formula & symmetry & method & calculated E$_g$ (direct) [eV] & measured \\
\hline
LaBiOS$_2$ & P4/nmm, No. 129 & HSE06 & 1.24 & optical gap 1.0 eV (from a Tauc plot that assumes a direct transition, at an unstated temperature, by diffuse reflectance, on a powder) \\